We ran DFT-LDA on ordered ScSi0.5Ge0.5 [Amm2] ([010]–[001] shear strain: +3.38%) and found that its computed band-gap energy is 0.00 eV.
We ran HSE12 on HfRuTe [F-43m] and found that its computed band-gap energy is 1.00 eV.
We ran DFT (PBEsol) on InAl2NAs2 [Imm2] ((100)-plane biaxial strain: -2.25%, cell clamped out of plane) and found that its computed band-gap energy is 0.26 eV.
We ran optB86b-vdW on SiSTe [R-3m] (biaxial ε∥ = +1.5%, (0001) plane) and found that its computed band-gap energy is 0.00 eV.
When Ba2SrS3 [P-3m1] is calculated with r2SCAN meta-GGA, the computed band-gap energy is 2.62 eV.
We ran DFT-LDA on cubic antiperovskite PdCu3N and found that its computed band-gap energy is 0.00 eV.
Experiment gives LaLuO3 (Pnma) an optical gap of 5.6 eV (at an unstated temperature, on a single crystal). We ran r2SCAN meta-GGA on orthorhombic LaLuO3 (biaxial ε∥ = +1%, (001) plane) and found that its computed band-gap energy is 4.70 eV.
Experimentally, AgAlSe2 (chalcopyrite, I-42d) has a band gap of 2.55 eV. When AgAlSe2 [R-3m] is calculated with HISS, the computed band-gap energy is 2.23 eV.
When NaCaLuF6 [P3] is calculated with DD-r2SCANH, the computed band-gap energy is 13.08 eV.
When W5Cu [Cmmm] is calculated with DFT-LDA, the computed band-gap energy is 0.00 eV.
We ran HSE06 hybrid DFT on W2CrSe4Te2 [P3m1] (-2.4% axial strain in the [0001] direction) (remark: not the ground state; doubtful) and found that its computed band-gap energy is 1.18 eV.
We ran DFT-LDA on Ti3Cu4 [I4/mmm] and found that its computed band-gap energy is 0.00 eV.
When La2TaNbS8 [C2] is calculated with evGW0@r2SCAN, the computed band-gap energy is 1.49 eV.
When La2CaTiO6 [R-3] is calculated with HSE06 hybrid DFT, the computed band-gap energy is 4.96 eV.
We ran DFT-LDA on NiPd2In3 [P-3m1] and found that its computed band-gap energy is 0.00 eV.
We ran HSE03 on Zn3CdO2S2 [C2] (+3% biaxial strain in the (001) plane) and found that its computed band-gap energy is 1.81 eV.
As measured, unstrained WO3 (P21/c) has a band gap of 2.7 eV (indirect). When monoclinic WO3 [P21/c] (+3% uniaxial strain along [010], other dimensions held) is calculated with HSE06 hybrid DFT, the computed band-gap energy is 2.96 eV.
We ran r2SCAN+D3(BJ)-ATM on Cs3CuF6 [P-1] (pressure: 2 GPa) and found that its computed band-gap energy is 1.98 eV.
We ran HSE06+D3(BJ) on WTiMoS6 [P3m1] and found that its computed band-gap energy is 0.00 eV.
We ran r2SCAN meta-GGA on SrZnSb [C2/m] and found that its computed band-gap energy is 0.57 eV.
We ran TASK on Ge3Si6C [Cm] and found that its computed band-gap energy is 0.38 eV.
We ran HSE06 hybrid DFT on LiSnP [P63mc] (on the lattice of LiZnP) and found that its computed band-gap energy is 0.00 eV.
We ran HSE06 hybrid DFT on In2Al3As3P2 [Imm2] (pressure: 8 GPa) and found that its computed band-gap energy is 1.77 eV.
When CdIn2GeSb2As2 [Fmm2] is calculated with r2SCAN meta-GGA (remark: doubtful: so small a gap may close between the k-points), the computed band-gap energy is 0.02 eV.
We ran DD-RSH-CAM on Sn2PtS3Se3 [Cm] and found that its computed band-gap energy is 1.73 eV.
As measured, Sr2Ta2O7 (Cmcm) at ambient pressure has a band gap of 4.6 eV (powder). When Sr2Ta2O7 [Cmcm] (pressure: 20 GPa) is calculated with GLLB-SC, the computed band-gap energy is 4.55 eV.
We ran HSEsol+SOC on Ru7Ir [P-6m2] and found that its computed band-gap energy is 0.00 eV.
We ran N12-SX on K2CdZnP2 [P-6m2] and found that its computed band-gap energy is 1.06 eV.
When Cu2SnS3 [Imm2] (biaxial ε∥ = -2%, (001) plane) is calculated with HISS (remark: doubtful), the computed band-gap energy is 1.22 eV.
We ran PBEsol+DMFT on Mg2Sc2Ni [Fmmm] and found that its computed band-gap energy is 0.00 eV.
When GaAl2AsP2 [Cm] is calculated with HSE06 hybrid DFT, the computed band-gap energy is 2.18 eV.
When Cd3Pt4Ga [I4/mmm] is calculated with HSE12, the computed band-gap energy is 0.00 eV.